{"compound": "CdZn3Se3Te", "space_group": "Pmm2", "method": "LDA", "calculated Eg (direct) [eV]": 0.467}
{"compound": "CsAgO", "space_group": "I4/mmm", "method": "GGA-PBE", "remark": "doubtful", "harmonic mean of the directional hole effective masses [m_e]": 2.699}
{"compound": "ScVPSb", "space_group": "P63mc", "system": "+3.38% shear strain between [0001] and [11-20]", "method": "GGA-PBE", "remark": "doubtful", "average DOS within approximately ±0.2 eV of the Fermi level [states/eV per atom]": 0.337}
{"compound": "In2GaAsSb2", "space_group": "Pm", "method": "GGA-PBE", "volume [Å³/atom]": 32}
{"compound": "SrPbNd4O8", "space_group": "Amm2", "system": "+1.5% biaxial strain in the (010) plane", "method": "GGA-PBE", "net spin moment [μB/atom]": 0.9}
{"compound": "ordered Na0.5Li0.5S", "space_group": "P3m1", "method": "GGA-PBEsol", "unit-cell parameter a [Å]": 4.224, "c-axis lattice parameter [Å]": 9.833, "mass density [g cm⁻³]": 2.056, "mean nearest-neighbour distance [Å]": 2.447, "shortest Li–X distance (X in the first shell) [Å]": 2.650, "longest Li–X distance (X = first-shell neighbor) [Å]": 2.750}
{"compound": "ordered Hg0.5Zn0.5S", "space_group": "R-3m", "method": "SevenNet-0 (machine-learned potential)", "volume [Å³/atom]": 19}
{"compound": "diantimony tritelluride (Sb2Te3)", "system": "2D sheet, +1.5% biaxial strain in its plane", "method": "LDA", "ionization energy [eV]": 5.3}
{"compound": "γ-TiAl", "space_group": "P4/mmm", "method": "vdW-DF-cx", "volume [Å³/atom]": 16}
{"compound": "VZr", "space_group": "Pm-3m", "system": "+2.4% uniaxial strain along [001]", "method": "PBEsol+SOC", "average DOS within approximately ±0.4 eV of the Fermi level [states/eV per atom]": 1.319, "largest atomic spin magnetic moment [μB]": 1.783}
{"compound": "CsRbGe2I6", "space_group": "Pm", "method": "GGA-PBEsol", "calculated band-gap energy [eV]": 2.0}
{"compound": "TaGeC2", "space_group": "P63mc", "system": "on the lattice of TaSiC2", "method": "LDA", "frequency of the lowest Γ-point optical mode (negative values denote imaginary frequencies) [cm⁻¹]": 41.61}
{"compound": "ordered In0.25Ga0.75S", "space_group": "P3m1", "method": "PBE+D3(BJ)", "harmonic mean of the directional hole effective masses [m_e]": 0.378}
{"compound": "Cd2ZrTiO4S2", "space_group": "I4mm", "method": "HSE06", "calculated band-gap energy [eV]": 1.9}
{"compound": "TlGeI3", "space_group": "R3m", "system": "+0.8% uniaxial strain along [0001]", "method": "GGA-PBEsol", "CBM effective mass [m_e]": 0.17}
{"compound": "Ga2Se2Te", "space_group": "R-3m", "method": "PBE+D3(BJ)", "unit-cell parameter a [Å]": 3.781, "c-axis lattice parameter [Å]": 28.01, "mass density [g cm⁻³]": 6.104, "mean nearest-neighbour distance [Å]": 2.600}
{"compound": "molybdenum (Mo)", "observed": "volume = 15.58 Å³/atom (diffraction)", "method": "RPBE", "volume [Å³/atom]": 16}
{"compound": "Mg2ZnO3", "space_group": "Pmmm", "system": "at 4.5 GPa", "method": "GGA-PBEsol", "frequency of the lowest Γ-point optical mode (negative values denote imaginary frequencies) [cm⁻¹]": 129.2, "mean electronic dielectric constant ε∞": 3.784, "orientationally averaged refractive index in the long-wavelength limit": 1.945}
{"compound": "SnSi5C2Ge4", "space_group": "Cm", "method": "rSCAN", "remark": "doubtful: it includes the strain energy of another functional's geometry", "enthalpy of formation [eV atom⁻¹]": 0.2}
{"compound": "platinum monogermanide (PtGe)", "space_group": "R-3m", "method": "LDA", "remark": "doubtful", "average DOS within approximately ±0.2 eV of the Fermi level [states/eV per atom]": 0.464}
{"compound": "Co3PdB2", "space_group": "Fmm2", "system": "+3% uniaxial strain along [001]", "method": "GGA-PBEsol", "net spin moment [μB/atom]": 0.5}
{"compound": "tungsten(IV) selenide (WSe2)", "system": "2D sheet", "method": "HSE06@PBE", "electron affinity [eV]": 3.1}
{"compound": "ordered Mg0.25Zn0.75O", "space_group": "Cm", "method": "MACE-MPA-0 (machine-learned potential)", "remark": "without LO-TO splitting", "highest optical phonon frequency at Γ [cm⁻¹]": 510}
{"compound": "21R-carborundum", "space_group": "R3m", "system": "+3.6% biaxial strain in the (0001) plane", "method": "PET-OMat-S (machine-learned potential)", "strain energy per atom [meV per atom]": 43.83, "average in-plane stress (tensile positive) [GPa]": 17.23}
{"compound": "β-CoGa", "system": "-1.5% biaxial strain in the (001) plane", "method": "PET-MAD-S 1.6 (machine-learned potential)", "strain energy per atom [meV per atom]": 3.659, "average in-plane stress (tensile positive) [GPa]": -3.132}
{"compound": "HfZrMo4N6", "space_group": "P312", "system": "+1% biaxial strain in the (0001) plane", "method": "GGA-PBEsol", "average DOS within approximately ±0.4 eV of the Fermi level [states/eV per atom]": 0.319, "strain energy per atom [meV per atom]": 4.075, "average in-plane stress (tensile positive) [GPa]": 6.144}
{"compound": "ZrTi3TaN5", "space_group": "I4mm", "method": "GGA-PBE", "mass density [g cm⁻³]": 7.747, "mean nearest-neighbour distance [Å]": 2.116, "unit-cell parameter a [Å]": 3.092, "c-axis lattice parameter [Å]": 21.78, "average Ta-site bond length (6 nearest neighbors) [Å]": 2.199}
{"compound": "ZrMoS4", "space_group": "P-6m2", "system": "+1.5% uniaxial strain along [11-20]", "method": "GFN1-xTB (tight binding)", "strain energy per atom [meV per atom]": 1.347, "applied uniaxial stress (σ > 0 for tension) [GPa]": 1.458}
{"compound": "In2CH2", "space_group": "I-4m2", "method": "GGA-PBEsol", "remark": "without LO-TO splitting", "highest optical phonon frequency at Γ [cm⁻¹]": 1329}
{"compound": "TaV3Si3Ge", "space_group": "Pm", "method": "GGA-PBEsol", "volume [Å³/atom]": 14}
{"compound": "ordered AlTe0.5Se0.5", "space_group": "Cm", "method": "optB88-vdW", "enthalpy of formation [eV atom⁻¹]": -0.7}
{"compound": "TaNbMo3", "space_group": "R3m", "system": "+1.2% uniaxial strain along [1-100]", "method": "GGA-PBE", "volume [Å³/atom]": 17}